With r²SCAN+D3(BJ), we obtain for LiScO$_{2}$ (lithium scandium oxide) [I$\bar{4}$2d] a mean atomic volume of 12.1 Å³ per atom.
With PET-OMat-S (machine-learned potential), we obtain for AuRhTi [C2/c] a mean atomic volume of 15.8 Å³ per atom.
In experiments on AlMnF5 (Cmcm), the volume is 12.03 Å³/atom (diffraction). With r2SCAN meta-GGA, we obtain for AlMnF$_{5}$ [Immm] a mean atomic volume of 12.2 Å³ per atom.
Calculations on Pb$_{2}$ZnMgAs$_{4}$ [I$\bar{4}$] with r2SCAN meta-GGA yield a mean atomic volume of 27.9 Å³ per atom.
With HSE12, we obtain for Ni6BSn2 [Fm-3m] a mean atomic volume of 11.8 Å³ per atom.
With PET-OMAD-S (machine-learned potential), we obtain for Al$_{2}$Ga$_{2}$B$_{3}$As$_{7}$ [I$\bar{4}$m2] a mean atomic volume of 18.6 Å³ per atom.
With vdW-DF3-opt1, we obtain for BaSrBeAs2 [Cm] a mean atomic volume of 27.8 Å³ per atom.
Experimentally, CsBrF6 (R-3) has a volume of 17.48 Å³/atom (diffraction). With DFT-LDA, we obtain for CsBrF$_{6}$ (cesium hexafluorobromate(V)) [R$\bar{3}$m] a mean atomic volume of 16.0 Å³ per atom.
Calculations on WTa$_{3}$ [Pm$\bar{3}$n] with HSE06 hybrid DFT yield a mean atomic volume of 17.8 Å³ per atom.
With r2SCAN meta-GGA, we obtain for NiNbTi [Ima2] a mean atomic volume of 15.1 Å³ per atom.
Calculations on CdNi$_{4}$Sc [F$\bar{4}$3m] with WC yield a mean atomic volume of 13.0 Å³ per atom.
Calculations on AlB$_{3}$N$_{4}$ [P$\bar{4}$m2] (uniaxial [110] strain of +3%) with r2SCAN meta-GGA yield a mean atomic volume of 7.0 Å³ per atom.
With DFT (PBEsol), we obtain for Pt$_{2}$RhTa$_{3}$ [P4/mmm] a mean atomic volume of 15.7 Å³ per atom.
In the lab, unstrained CdSe (P63mc) shows a volume of 28.05 Å³/atom (diffraction). With HSE06 hybrid DFT, we obtain for cadmoselite (cadmium(II) selenide) ((10$\bar{1}$0) biaxial strain, ε = +1%) a mean atomic volume of 29.3 Å³ per atom.
In the lab, TeO2 (P41212) shows a volume of 14.66 Å³/atom (diffraction). Calculations on paratellurite (tellurium(IV) oxide) with DFT (PBEsol) yield a mean atomic volume of 14.6 Å³ per atom.
With DFT-LDA, we obtain for Cs4TlI4Cl [I4] (+0.8% uniaxial strain along [100]) a mean atomic volume of 47.9 Å³ per atom.